Calculated properties

Task: estimate the r2SCAN meta-GGA result for Ge3Si (P-6m2) (+2% uniaxial strain along [0001], other dimensions held).
Answer: calculated smallest direct gap 0.527 eV

Q: What does HSE06@PBE give for W₅S₆Se₄ (Cm)?
A: The calculated smallest direct gap is 1.960 eV.

Task: estimate the DFT (PBEsol) result for Mo₄S₅Se₃ (Pm) (-0.8% equibiaxial strain in (001)).
Answer: calculated smallest direct gap 1.124 eV

Task: estimate the revPBE+D3(BJ) result for Be₄I₅Br₃ (P1) (-1.5% equibiaxial strain in (001)).
Answer: calculated smallest direct gap 4.510 eV

Q: What does GW (G0W0@PBEsol) give for NbTaK₂O₆ (P4mm)?
A: The calculated smallest direct gap is 3.675 eV.

Task: estimate the DFT (PBE) result for Sc₃Y₂N₅ (C2/m) (remark: doubtful: the gap is so narrow that the bands may be crossed or inverted).
Answer: calculated smallest direct gap 0.726 eV

Task: estimate the HSE06@PBE result for AlInP₂ (P4̄m2) (uniaxial strain ∥ [001]: +2.4%, transverse dimensions constant).
Answer: calculated smallest direct gap 2.335 eV
In experiments on In0.5Al0.5P (zincblende random alloy, F-43m), the smallest direct gap is 2.6 eV (film, low-temperature optical absorption).

Task: estimate the GW (G0W0@PBE) result for antifluorite Rb2Se (Fm-3m) (+0.8% biaxial strain in the (110) plane).
Answer: calculated smallest direct gap 3.484 eV